First-principles data

PBEsol gives Ru2CoNi (space group Fm-3m) (at 6 GPa) a net magnetic moment of 0.5 μB/atom.

PBE predicts that Ba2BiSbS6 (space group C2/m) (+4.5% uniaxial strain along [100]) has an energy relative to the unstrained cell of 7.118 meV/atom and a uniaxial stress, positive in tension of 1.777 GPa.

MACE-MPA-0 (machine-learned potential) gives WNbS₃Se (space group Cm, no. 8) (remark: doubtful: it includes the strain energy of another functional's geometry) a formation energy of -0.8 eV/atom.

PBE predicts that WC-type molybdenum phosphide ((0001) in-plane biaxial strain of -2.25%) has a lattice constant a of 3.169 Å, a lattice constant c of 3.240 Å, a density of 7.478 g/cm³, a mean distance to the nearest neighbour of 2.444 Å, a shortest distance from Mo to its first shell of neighbours of 2.444 Å and a longest distance from Mo to its first shell of neighbours of 2.444 Å. In experiments on unstrained MoP (P-6m2), the density is 7.5 g/cm³. In experiments on unstrained MoP (WC type, P-6m2), a = 3.23, c = 3.2 Å.

PBEsol gives CsPbBr₂I (space group P4/mmm, no. 123) a computed smallest direct gap of 1.245 eV.

PBEsol predicts that V2Se5 (space group Pmmn) has a density of 4.753 g/cm³, a mean distance to the nearest neighbour of 2.365 Å, a lattice constant a of 4.824 Å, a lattice constant b of 15.26 Å, a lattice constant c of 4.717 Å and a shortest distance from V to another atom of 2.303 Å.

MACE-MPA-0 (machine-learned potential) predicts that V₂WTa₂C₅ (space group R-3m, no. 166) (remark: without LO-TO splitting) has a highest zone-center phonon frequency of 640 cm-1.

PET-OMAD-S (machine-learned potential) predicts that titanium dioxide (space group Fd-3m, no. 227) has a volume of 24 Å³/atom. When TiO2 (P42/mnm) is measured, the volume is 10.40 Å³/atom (diffraction).

PW91 gives hexagonal gallium phosphide (uniaxially strained by +1.5% along [1-100], zero transverse strain) a hole mass (harmonic mean over directions) of 0.261 m_e. Experiment gives unstrained GaP (sphalerite, F-43m) a hole mass of 0.67 m_e.

PBEsol predicts that TaVO5 (space group P2/m) (at 5 GPa) has a volume of 12 Å³/atom. Experimentally, TaVO5 (Pnma) at ambient pressure has a volume of 16.19 Å³/atom (diffraction).

PBEsol predicts that AgHgO (space group P4/mmm, no. 123) (external pressure of 2.5 GPa) has a computed band gap of 0.0 eV.

PBE predicts that CoNiGeSi (space group Pmc21) has a volume of 13 Å³/atom.

LDA gives simple cubic bismuth a volume of 33 Å³/atom. Experiment gives Bi (R-3m) a volume of 34.99 Å³/atom (4 K, diffraction).

SCAN predicts that FeCo₃ (space group Pm-3m, no. 221) (remark: doubtful) has a mean Fermi velocity of 4.756 10⁵ m/s.

PBEsol gives strontium aluminum tantalate (space group P4/mmm, no. 123) an elastic constant C33 of 294.5 GPa, an elastic constant C44 of 112.6 GPa, a Poisson's ratio (Hill average) of 0.232, a longitudinal speed of sound in a polycrystal of 7.157 km/s, a transverse speed of sound in a polycrystal of 4.228 km/s and an elastic Debye temperature of 609.1 K.

r2SCAN predicts that BaSrZr₂O₆ (space group P4/mmm, no. 123) (+3.6% shear, axes [100] and [001]) (remark: doubtful: the result may have an error that comes from the set-up or the analysis) has a mean electron effective mass of 0.51 m_e.

LAK gives B2 TiRh (space group Pm-3m) a formation energy of -0.7 eV/atom. Experiment gives TiRh (phase not stated) a formation enthalpy of -143 kJ/mol (calorimetry at 1400 K, high-temperature mixing calorimetry).

PBEsol predicts that BaIr₂Bi₂ (space group I4/mmm, no. 139) has a resistivity times mean free path, ρλ (along c) of 14.27 10⁻¹⁶ Ω m².

PBE predicts that GaInN2 (space group P3m1) (at 0.5 GPa) (remark: without LO-TO splitting) has a highest zone-center phonon frequency of 622 cm-1.

PBE gives Hf3TiO8 (space group I-42m) (+2.4% uniaxial strain along [110], other dimensions held) a hole mass (harmonic mean over directions) of 1.765 m_e, an energy relative to the unstrained cell of 5.007 meV/atom and a uniaxial stress, positive in tension of 6.445 GPa.

MACE-MPA-0+D3(BJ) (machine-learned potential) predicts that YGa₂N₃ (space group P3m1, no. 156) has a formation energy of -0.8 eV/atom.

PBEsol predicts that TiHf₃C₃N (space group R3m, no. 160) ((0001) in-plane biaxial strain of +0.5%) has a density of states within about 0.2 eV of the Fermi level of 0.193 states/eV per atom, an energy relative to the unstrained cell of 0.974 meV/atom and a mean in-plane stress, positive in tension of 2.836 GPa.

PET-OMat-S (machine-learned potential) predicts that a sheet of NbS2 has a mean in-plane Young's modulus of the sheet of 72.97 N/m.

HSE06@PBE predicts that CdIn₂GeO₆ (space group R3, no. 146) has a computed band gap of 2.6 eV.

PBEsol gives PtCdGa4Bi4 (space group C222) (at 4.5 GPa) a volume of 23 Å³/atom.

PBE gives BaSnHfZrO₆ (space group R3m, no. 160) a volume of 15 Å³/atom.

PBEsol gives Cr₂CN (space group R-3m, no. 166) (ferromagnetically ordered) a density of states within about 0.2 eV of the Fermi level of 0.707 states/eV per atom, a mean Fermi velocity of 2.623 10⁵ m/s, a spin polarisation near the Fermi level of 34.70 % and a largest spin moment on one atom of 1.464 μB.

LDA predicts that TaPO (space group P2₁/c, no. 14) (remark: doubtful: it includes the strain energy of another functional's geometry) has a formation energy of -1.6 eV/atom.

AM05 predicts that GeBiInTe₄ (space group I-4m2, no. 119) has a density of states within about 0.2 eV of the Fermi level of 0.375 states/eV per atom.

PET-OMat-S (machine-learned potential) gives RuCoNiSi₆ (space group P3m1, no. 156) ((0001) in-plane biaxial strain of -0.75%) an energy relative to the unstrained cell of 0.639 meV/atom and a mean in-plane stress, positive in tension of -1.035 GPa.

PET-OMat-S (machine-learned potential) gives ZrWC2 (space group P4/mmm) a lowest optical phonon at the zone centre (negative if imaginary) of 156.2 cm⁻¹.

MACE-MPA-0 (machine-learned potential) gives RuIrO4 (space group Cmmm) a lowest optical phonon at the zone centre (negative if imaginary) of 149.2 cm⁻¹.